We ran r2SCAN meta-GGA on beta′-ZnCu (biaxial ε∥ = +2%, (111) plane) and found that its density of electronic states g(E) within roughly 0.2 eV on either side of the Fermi level is 0.239 states/eV per atom, its mean Fermi velocity ⟨vF⟩ is 13.75 10⁵ m/s, its direction-averaged ωp is 9.818 eV, its bare in-plane plasma frequency ωp,ab is 9.793 eV, its Drude plasma energy ħω_p along the c axis is 9.866 eV and its directionally averaged resistivity–mean free path product is 7.186 10⁻¹⁶ Ω m².
When Zn5Ca [P6/mmm] is calculated with r2SCAN meta-GGA, the density of electronic states g(E) within roughly 0.2 eV on either side of the Fermi level is 0.319 states/eV per atom.
We ran DFT (PBE) on PtTe [P-6m2] (using the ZrTe cell parameters) and found that its density of electronic states g(E) within roughly 0.2 eV on either side of the Fermi level is 0.693 states/eV per atom and its mean Fermi velocity ⟨vF⟩ is 4.687 10⁵ m/s.
We ran DFT (PBEsol) on L12 ScAl3 [Pm-3m] (at 5 GPa) and found that its density of electronic states g(E) within roughly 0.2 eV on either side of the Fermi level is 0.294 states/eV per atom, its mean Fermi velocity ⟨vF⟩ is 7.835 10⁵ m/s, its direction-averaged ωp is 5.880 eV and its directionally averaged resistivity–mean free path product is 12.77 10⁻¹⁶ Ω m².
We ran DFT (PBEsol) on Ta3Ti [Cmmm] (using the TiMo3 cell parameters) and found that its density of electronic states g(E) within roughly 0.2 eV on either side of the Fermi level is 1.409 states/eV per atom, its mean Fermi velocity ⟨vF⟩ is 3.965 10⁵ m/s, its direction-averaged ωp is 7.420 eV and its directionally averaged resistivity–mean free path product is 4.827 10⁻¹⁶ Ω m².
We ran DFT (PBE) on rock-salt ScS [Fm-3m] and found that its density of electronic states g(E) within roughly 0.2 eV on either side of the Fermi level is 0.543 states/eV per atom, its mean Fermi velocity ⟨vF⟩ is 7.136 10⁵ m/s, its direction-averaged ωp is 6.511 eV and its directionally averaged resistivity–mean free path product is 8.730 10⁻¹⁶ Ω m².
We ran DFT (PBEsol) on rhombohedral Sb [R-3m] (+1% [1-100] uniaxial strain) (remark: doubtful) and found that its density of electronic states g(E) within roughly 0.2 eV on either side of the Fermi level is 0.082 states/eV per atom and its direction-averaged ωp is 2.592 eV.
When δ-WC is calculated with r2SCAN meta-GGA, the density of electronic states g(E) within roughly 0.2 eV on either side of the Fermi level is 0.131 states/eV per atom, the direction-averaged ωp is 3.122 eV, the bare in-plane plasma frequency ωp,ab is 3.149 eV, the Drude plasma energy ħω_p along the c axis is 3.069 eV, the directionally averaged resistivity–mean free path product is 28.29 10⁻¹⁶ Ω m² and the ρλ perpendicular to the c-axis is 26.75 10⁻¹⁶ Ω m².
We ran DFT (PBE) on CSi3 [P3m1] and found that its density of electronic states g(E) within roughly 0.2 eV on either side of the Fermi level is 0.161 states/eV per atom.
When Be [P6_3/mmc] (-2.4% [0001] uniaxial strain) is calculated with DFT-LDA, the density of electronic states g(E) within roughly 0.2 eV on either side of the Fermi level is 0.065 states/eV per atom, the direction-averaged ωp is 5.995 eV, the bare in-plane plasma frequency ωp,ab is 6.399 eV, the Drude plasma energy ħω_p along the c axis is 5.090 eV, the directionally averaged resistivity–mean free path product is 17.24 10⁻¹⁶ Ω m² and the ρλ perpendicular to the c-axis is 15.54 10⁻¹⁶ Ω m².
We ran DFT (PBE) on AlTi2N MAX phase (at 5 GPa) and found that its density of electronic states g(E) within roughly 0.2 eV on either side of the Fermi level is 0.462 states/eV per atom.
When NbZrN2 [P4/nmm] (on the lattice of HfZrN2) is calculated with r2SCAN+rVV10, the density of electronic states g(E) within roughly 0.2 eV on either side of the Fermi level is 0.370 states/eV per atom.
When B2 YMg [Pm-3m] is calculated with DFT (PBE), the density of electronic states g(E) within roughly 0.2 eV on either side of the Fermi level is 1.282 states/eV per atom and the mean Fermi velocity ⟨vF⟩ is 3.078 10⁵ m/s.
We ran DFT-LDA on ReC2 [P6_3/mmc] and found that its density of electronic states g(E) within roughly 0.2 eV on either side of the Fermi level is 0.390 states/eV per atom.
When β-Sn [I41/amd] (+1.6% biaxial strain in the (001) plane) is calculated with DFT (PBEsol), the density of electronic states g(E) within roughly 0.2 eV on either side of the Fermi level is 0.479 states/eV per atom, the mean Fermi velocity ⟨vF⟩ is 12.96 10⁵ m/s, the direction-averaged ωp is 9.152 eV, the bare in-plane plasma frequency ωp,ab is 9.426 eV, the Drude plasma energy ħω_p along the c axis is 8.577 eV and the directionally averaged resistivity–mean free path product is 8.192 10⁻¹⁶ Ω m².
We ran r2SCAN meta-GGA on AlRu [P6_3/mmc] and found that its density of electronic states g(E) within roughly 0.2 eV on either side of the Fermi level is 0.600 states/eV per atom and its mean Fermi velocity ⟨vF⟩ is 5.036 10⁵ m/s.
We ran DFT (PBEsol) on IrMo [P-3m1] and found that its density of electronic states g(E) within roughly 0.2 eV on either side of the Fermi level is 0.800 states/eV per atom, its mean Fermi velocity ⟨vF⟩ is 4.818 10⁵ m/s, its direction-averaged ωp is 6.482 eV, its bare in-plane plasma frequency ωp,ab is 7.132 eV, its Drude plasma energy ħω_p along the c axis is 4.933 eV and its directionally averaged resistivity–mean free path product is 6.981 10⁻¹⁶ Ω m².
When WTaGe4 [P4/mmm] is calculated with r2SCAN meta-GGA, the density of electronic states g(E) within roughly 0.2 eV on either side of the Fermi level is 0.262 states/eV per atom, the shear modulus (VRH average) is 143.3 GPa, the VRH Young's modulus is 338.3 GPa, the elastic modulus C11 is 297.5 GPa, the elastic modulus C12 is 130.3 GPa and the elastic modulus C13 is 87.80 GPa.
When VWCP [R3m] is calculated with LAK, the density of electronic states g(E) within roughly 0.2 eV on either side of the Fermi level is 0.487 states/eV per atom and the mean Fermi velocity ⟨vF⟩ is 3.665 10⁵ m/s.
We ran DFT (PBEsol) on AlNi [P4/mmm] (using the NiCu cell parameters) and found that its density of electronic states g(E) within roughly 0.2 eV on either side of the Fermi level is 0.397 states/eV per atom, its mean Fermi velocity ⟨vF⟩ is 6.080 10⁵ m/s, its maximum atom-resolved spin moment is 0.000 μ_B, its direction-averaged ωp is 6.983 eV, its bare in-plane plasma frequency ωp,ab is 5.815 eV and its Drude plasma energy ħω_p along the c axis is 8.868 eV.
We ran r2SCAN meta-GGA on B2 AlIr (remark: doubtful) and found that its density of electronic states g(E) within roughly 0.2 eV on either side of the Fermi level is 0.214 states/eV per atom and its mean Fermi velocity ⟨vF⟩ is 4.228 10⁵ m/s.
When AuIn2 [Fm-3m] (+1% biaxial strain in the (111) plane) is calculated with DFT (PBEsol), the density of electronic states g(E) within roughly 0.2 eV on either side of the Fermi level is 0.347 states/eV per atom, the mean Fermi velocity ⟨vF⟩ is 11.37 10⁵ m/s, the direction-averaged ωp is 7.292 eV, the bare in-plane plasma frequency ωp,ab is 7.338 eV, the Drude plasma energy ħω_p along the c axis is 7.199 eV and the directionally averaged resistivity–mean free path product is 11.40 10⁻¹⁶ Ω m².
We ran DFT (PBEsol) on AlCuTi [I4mm] and found that its density of electronic states g(E) within roughly 0.2 eV on either side of the Fermi level is 0.749 states/eV per atom, its mean Fermi velocity ⟨vF⟩ is 2.956 10⁵ m/s, its shear modulus (VRH average) is 68.04 GPa, its VRH Young's modulus is 174.3 GPa, its ν_VRH is 0.281 and its polycrystalline longitudinal sound velocity is 6.411 km/s.
When famatinite Cu3SbS4 is calculated with r2SCAN meta-GGA, the density of electronic states g(E) within roughly 0.2 eV on either side of the Fermi level is 0.137 states/eV per atom.
We ran r2SCAN meta-GGA on AuLaGe [P6_3mc] (remark: doubtful) and found that its density of electronic states g(E) within roughly 0.2 eV on either side of the Fermi level is 0.203 states/eV per atom.
When InCuAg2 [P-6m2] is calculated with DFT (PBE), the density of electronic states g(E) within roughly 0.2 eV on either side of the Fermi level is 0.271 states/eV per atom and the mean Fermi velocity ⟨vF⟩ is 10.53 10⁵ m/s.
We ran DFT (PBEsol) on W [P6/mmm] and found that its density of electronic states g(E) within roughly 0.2 eV on either side of the Fermi level is 1.279 states/eV per atom, its mean Fermi velocity ⟨vF⟩ is 3.796 10⁵ m/s, its direction-averaged ωp is 6.712 eV, its bare in-plane plasma frequency ωp,ab is 5.552 eV, its Drude plasma energy ħω_p along the c axis is 8.573 eV and its directionally averaged resistivity–mean free path product is 5.420 10⁻¹⁶ Ω m². In experiments on W (Im-3m), the plasma energy is 6.4 eV, the plasma energy is 6.2 eV (295 K, Drude fit) and the product of resistivity and mean free path is 10.1 10⁻¹⁶ Ω m² (film, by Fuchs' model, Fuchs-Sondheimer fit of resistivity against thickness).
When CaCu5-type Cu5La [P6/mmm] is calculated with DFT (PBE), the density of electronic states g(E) within roughly 0.2 eV on either side of the Fermi level is 0.649 states/eV per atom.
When Ni2CaP2 [I4/mmm] (using the YNi2P2 cell parameters) is calculated with r2SCAN meta-GGA, the density of electronic states g(E) within roughly 0.2 eV on either side of the Fermi level is 0.420 states/eV per atom, the direction-averaged ωp is 4.688 eV, the bare in-plane plasma frequency ωp,ab is 4.327 eV, the Drude plasma energy ħω_p along the c axis is 5.338 eV, the directionally averaged resistivity–mean free path product is 12.25 10⁻¹⁶ Ω m² and the ρλ perpendicular to the c-axis is 13.83 10⁻¹⁶ Ω m².
When Zn2Na [Fd-3m] is calculated with DFT-LDA, the density of electronic states g(E) within roughly 0.2 eV on either side of the Fermi level is 0.300 states/eV per atom.
We ran DFT-LDA on hexagonal Ag2O (using the Ag2F cell parameters) and found that its density of electronic states g(E) within roughly 0.2 eV on either side of the Fermi level is 0.837 states/eV per atom and its mean Fermi velocity ⟨vF⟩ is 2.561 10⁵ m/s.
We ran WC on omega-phase Ti (shear strain of +1.5% between the [11-20] and [0001] directions) and found that its density of electronic states g(E) within roughly 0.2 eV on either side of the Fermi level is 0.972 states/eV per atom and its mean Fermi velocity ⟨vF⟩ is 2.286 10⁵ m/s.